| formula | space group | experiment | method | remark | result |
|---|---|---|---|---|---|
| Al2Si2O7 | Pmn2_1, orthorhombic | - | r2SCAN meta-GGA | - | r2SCAN phonon thermal conductivity in the a direction at 300 K from Boltzmann transport theory 3.08 W m⁻¹ K⁻¹; κ_L along b at 300 K (r2SCAN, phonon BTE) 6.13 W m⁻¹ K⁻¹; lattice contribution to the c-axis thermal conductivity at 300 K from Boltzmann transport theory at the r2SCAN level 6.26 W m⁻¹ K⁻¹; phonon mean free path at 50% cumulative lattice thermal conductivity at 300 K (BTE, r2SCAN) 23.3 nm; r2SCAN-BTE orientationally averaged lattice thermal conductivity at 300 K in the isotopically pure limit 5.18 W m⁻¹ K⁻¹; four-phonon contribution to the total scattering rate of heat-carrying phonons at 300 K (BTE, r2SCAN) 26.7 % |
| rock-salt MgSe | - | - | r2SCAN meta-GGA | - | r2SCAN phonon thermal conductivity in the a direction at 300 K from Boltzmann transport theory 10.68 W m⁻¹ K⁻¹; κ_L along b at 300 K (r2SCAN, phonon BTE) 10.68 W m⁻¹ K⁻¹; lattice contribution to the c-axis thermal conductivity at 300 K from Boltzmann transport theory at the r2SCAN level 10.68 W m⁻¹ K⁻¹; phonon mean free path at 50% cumulative lattice thermal conductivity at 300 K (BTE, r2SCAN) 85.6 nm; r2SCAN-BTE orientationally averaged lattice thermal conductivity at 300 K in the isotopically pure limit 11.04 W m⁻¹ K⁻¹; four-phonon contribution to the total scattering rate of heat-carrying phonons at 300 K (BTE, r2SCAN) 20.6 % |
| Be3Sn2P4Se | P1, triclinic | - | r2SCAN meta-GGA | - | r2SCAN phonon thermal conductivity in the a direction at 300 K from Boltzmann transport theory 21.18 W m⁻¹ K⁻¹; κ_L along b at 300 K (r2SCAN, phonon BTE) 21.63 W m⁻¹ K⁻¹; lattice contribution to the c-axis thermal conductivity at 300 K from Boltzmann transport theory at the r2SCAN level 23.34 W m⁻¹ K⁻¹; phonon mean free path at 50% cumulative lattice thermal conductivity at 300 K (BTE, r2SCAN) 399.0 nm; r2SCAN-BTE orientationally averaged lattice thermal conductivity at 300 K in the isotopically pure limit 24.31 W m⁻¹ K⁻¹; four-phonon contribution to the total scattering rate of heat-carrying phonons at 300 K (BTE, r2SCAN) 4.2 % |
| Na2Li2B2O5 | Cmcm | - | r2SCAN meta-GGA | - | r2SCAN phonon thermal conductivity in the a direction at 300 K from Boltzmann transport theory 4.18 W m⁻¹ K⁻¹; κ_L along b at 300 K (r2SCAN, phonon BTE) 2.18 W m⁻¹ K⁻¹; lattice contribution to the c-axis thermal conductivity at 300 K from Boltzmann transport theory at the r2SCAN level 2.18 W m⁻¹ K⁻¹; phonon mean free path at 50% cumulative lattice thermal conductivity at 300 K (BTE, r2SCAN) 3.2 nm; r2SCAN-BTE orientationally averaged lattice thermal conductivity at 300 K in the isotopically pure limit 2.91 W m⁻¹ K⁻¹; four-phonon contribution to the total scattering rate of heat-carrying phonons at 300 K (BTE, r2SCAN) 29.0 % |
| ordered Mg0.8Zn0.2Se | R3m, rhombohedral | - | r2SCAN+rVV10 | - | r2SCAN phonon thermal conductivity in the a direction at 300 K from Boltzmann transport theory 15.03 W m⁻¹ K⁻¹; κ_L along b at 300 K (r2SCAN, phonon BTE) 15.03 W m⁻¹ K⁻¹; lattice contribution to the c-axis thermal conductivity at 300 K from Boltzmann transport theory at the r2SCAN level 10.80 W m⁻¹ K⁻¹; phonon mean free path at 50% cumulative lattice thermal conductivity at 300 K (BTE, r2SCAN) 69.7 nm; r2SCAN-BTE orientationally averaged lattice thermal conductivity at 300 K in the isotopically pure limit 14.57 W m⁻¹ K⁻¹; four-phonon contribution to the total scattering rate of heat-carrying phonons at 300 K (BTE, r2SCAN) 16.3 % |
| ZrSn3O8 | Pmn2_1, orthorhombic | - | r2SCAN meta-GGA | - | r2SCAN phonon thermal conductivity in the a direction at 300 K from Boltzmann transport theory 31.80 W m⁻¹ K⁻¹; κ_L along b at 300 K (r2SCAN, phonon BTE) 20.28 W m⁻¹ K⁻¹; lattice contribution to the c-axis thermal conductivity at 300 K from Boltzmann transport theory at the r2SCAN level 21.84 W m⁻¹ K⁻¹; phonon mean free path at 50% cumulative lattice thermal conductivity at 300 K (BTE, r2SCAN) 59.0 nm; r2SCAN-BTE orientationally averaged lattice thermal conductivity at 300 K in the isotopically pure limit 25.45 W m⁻¹ K⁻¹; four-phonon contribution to the total scattering rate of heat-carrying phonons at 300 K (BTE, r2SCAN) 4.0 % |
| CuCd2GaS4 | Cm | - | r2SCAN meta-GGA | - | r2SCAN phonon thermal conductivity in the a direction at 300 K from Boltzmann transport theory 2.32 W m⁻¹ K⁻¹; κ_L along b at 300 K (r2SCAN, phonon BTE) 3.05 W m⁻¹ K⁻¹; lattice contribution to the c-axis thermal conductivity at 300 K from Boltzmann transport theory at the r2SCAN level 1.89 W m⁻¹ K⁻¹; phonon mean free path at 50% cumulative lattice thermal conductivity at 300 K (BTE, r2SCAN) 47.9 nm; r2SCAN-BTE orientationally averaged lattice thermal conductivity at 300 K in the isotopically pure limit 2.49 W m⁻¹ K⁻¹; four-phonon contribution to the total scattering rate of heat-carrying phonons at 300 K (BTE, r2SCAN) 22.4 % |
| ordered In0.25Ga0.75N | Cm, monoclinic | In0.25Ga0.75N (alloy, P63mc): thermal conductivity = 2.8 W/(m K) (film, 608 nm, 295 K, time-domain thermoreflectance) | r2SCAN meta-GGA | - | r2SCAN phonon thermal conductivity in the a direction at 300 K from Boltzmann transport theory 69.83 W m⁻¹ K⁻¹; κ_L along b at 300 K (r2SCAN, phonon BTE) 94.55 W m⁻¹ K⁻¹; lattice contribution to the c-axis thermal conductivity at 300 K from Boltzmann transport theory at the r2SCAN level 76.02 W m⁻¹ K⁻¹; phonon mean free path at 50% cumulative lattice thermal conductivity at 300 K (BTE, r2SCAN) 308.3 nm; r2SCAN-BTE orientationally averaged lattice thermal conductivity at 300 K in the isotopically pure limit 86.38 W m⁻¹ K⁻¹; four-phonon contribution to the total scattering rate of heat-carrying phonons at 300 K (BTE, r2SCAN) 4.5 % |
| Gd2CF2 | P-3m1, trigonal | - | r2SCAN meta-GGA | without scattering by spins | r2SCAN phonon thermal conductivity in the a direction at 300 K from Boltzmann transport theory 6.72 W m⁻¹ K⁻¹; κ_L along b at 300 K (r2SCAN, phonon BTE) 6.72 W m⁻¹ K⁻¹; lattice contribution to the c-axis thermal conductivity at 300 K from Boltzmann transport theory at the r2SCAN level 4.34 W m⁻¹ K⁻¹; r2SCAN-BTE orientationally averaged lattice thermal conductivity at 300 K in the isotopically pure limit 5.96 W m⁻¹ K⁻¹; highest principal lattice thermal conductivity (LTC) at 300 K from an r2SCAN phonon BTE calculation 6.72 W m⁻¹ K⁻¹ |
| CaSn4Te5 | I4/mmm | - | r2SCAN+rVV10 | - | r2SCAN phonon thermal conductivity in the a direction at 300 K from Boltzmann transport theory 1.84 W m⁻¹ K⁻¹; κ_L along b at 300 K (r2SCAN, phonon BTE) 1.84 W m⁻¹ K⁻¹; lattice contribution to the c-axis thermal conductivity at 300 K from Boltzmann transport theory at the r2SCAN level 0.82 W m⁻¹ K⁻¹; phonon mean free path at 50% cumulative lattice thermal conductivity at 300 K (BTE, r2SCAN) 3.2 nm; r2SCAN-BTE orientationally averaged lattice thermal conductivity at 300 K in the isotopically pure limit 1.51 W m⁻¹ K⁻¹; four-phonon contribution to the total scattering rate of heat-carrying phonons at 300 K (BTE, r2SCAN) 28.9 % |
| Rb2Na2Sn2Sb2BrCl | R3m, rhombohedral | - | r2SCAN+rVV10 | - | r2SCAN phonon thermal conductivity in the a direction at 300 K from Boltzmann transport theory 0.97 W m⁻¹ K⁻¹; κ_L along b at 300 K (r2SCAN, phonon BTE) 0.97 W m⁻¹ K⁻¹; lattice contribution to the c-axis thermal conductivity at 300 K from Boltzmann transport theory at the r2SCAN level 0.60 W m⁻¹ K⁻¹; phonon mean free path at 50% cumulative lattice thermal conductivity at 300 K (BTE, r2SCAN) 8.6 nm; r2SCAN-BTE orientationally averaged lattice thermal conductivity at 300 K in the isotopically pure limit 0.85 W m⁻¹ K⁻¹; four-phonon contribution to the total scattering rate of heat-carrying phonons at 300 K (BTE, r2SCAN) 13.8 % |
| Mg2CdO3 | P-3m1, trigonal | - | r2SCAN meta-GGA | - | r2SCAN phonon thermal conductivity in the a direction at 300 K from Boltzmann transport theory 11.65 W m⁻¹ K⁻¹; κ_L along b at 300 K (r2SCAN, phonon BTE) 11.65 W m⁻¹ K⁻¹; lattice contribution to the c-axis thermal conductivity at 300 K from Boltzmann transport theory at the r2SCAN level 7.92 W m⁻¹ K⁻¹; phonon mean free path at 50% cumulative lattice thermal conductivity at 300 K (BTE, r2SCAN) 14.8 nm; r2SCAN-BTE orientationally averaged lattice thermal conductivity at 300 K in the isotopically pure limit 10.75 W m⁻¹ K⁻¹; four-phonon contribution to the total scattering rate of heat-carrying phonons at 300 K (BTE, r2SCAN) 7.3 % |
| BeB2O4 | Cc, monoclinic | - | r2SCAN meta-GGA | - | r2SCAN phonon thermal conductivity in the a direction at 300 K from Boltzmann transport theory 77.66 W m⁻¹ K⁻¹; κ_L along b at 300 K (r2SCAN, phonon BTE) 80.37 W m⁻¹ K⁻¹; lattice contribution to the c-axis thermal conductivity at 300 K from Boltzmann transport theory at the r2SCAN level 97.41 W m⁻¹ K⁻¹; phonon mean free path at 50% cumulative lattice thermal conductivity at 300 K (BTE, r2SCAN) 270.1 nm; r2SCAN-BTE orientationally averaged lattice thermal conductivity at 300 K in the isotopically pure limit 86.56 W m⁻¹ K⁻¹; four-phonon contribution to the total scattering rate of heat-carrying phonons at 300 K (BTE, r2SCAN) 1.3 % |
| ordered In0.25Ga0.75S | Cmce, orthorhombic | - | r2SCAN+rVV10 | - | r2SCAN phonon thermal conductivity in the a direction at 300 K from Boltzmann transport theory 17.03 W m⁻¹ K⁻¹; κ_L along b at 300 K (r2SCAN, phonon BTE) 16.37 W m⁻¹ K⁻¹; lattice contribution to the c-axis thermal conductivity at 300 K from Boltzmann transport theory at the r2SCAN level 1.98 W m⁻¹ K⁻¹; phonon mean free path at 50% cumulative lattice thermal conductivity at 300 K (BTE, r2SCAN) 135.2 nm; r2SCAN-BTE orientationally averaged lattice thermal conductivity at 300 K in the isotopically pure limit 12.04 W m⁻¹ K⁻¹; four-phonon contribution to the total scattering rate of heat-carrying phonons at 300 K (BTE, r2SCAN) 8.0 % |
| ZrSnO4 | P2/c | - | r2SCAN meta-GGA | - | r2SCAN phonon thermal conductivity in the a direction at 300 K from Boltzmann transport theory 13.84 W m⁻¹ K⁻¹; κ_L along b at 300 K (r2SCAN, phonon BTE) 10.04 W m⁻¹ K⁻¹; lattice contribution to the c-axis thermal conductivity at 300 K from Boltzmann transport theory at the r2SCAN level 13.42 W m⁻¹ K⁻¹; phonon mean free path at 50% cumulative lattice thermal conductivity at 300 K (BTE, r2SCAN) 46.9 nm; r2SCAN-BTE orientationally averaged lattice thermal conductivity at 300 K in the isotopically pure limit 12.62 W m⁻¹ K⁻¹; four-phonon contribution to the total scattering rate of heat-carrying phonons at 300 K (BTE, r2SCAN) 2.7 % |
| LiLu2AgMg8S12 | Pm | - | r2SCAN meta-GGA | - | r2SCAN phonon thermal conductivity in the a direction at 300 K from Boltzmann transport theory 1.17 W m⁻¹ K⁻¹; κ_L along b at 300 K (r2SCAN, phonon BTE) 1.62 W m⁻¹ K⁻¹; lattice contribution to the c-axis thermal conductivity at 300 K from Boltzmann transport theory at the r2SCAN level 0.69 W m⁻¹ K⁻¹; phonon mean free path at 50% cumulative lattice thermal conductivity at 300 K (BTE, r2SCAN) 1.9 nm; r2SCAN-BTE orientationally averaged lattice thermal conductivity at 300 K in the isotopically pure limit 1.17 W m⁻¹ K⁻¹; four-phonon contribution to the total scattering rate of heat-carrying phonons at 300 K (BTE, r2SCAN) 27.0 % |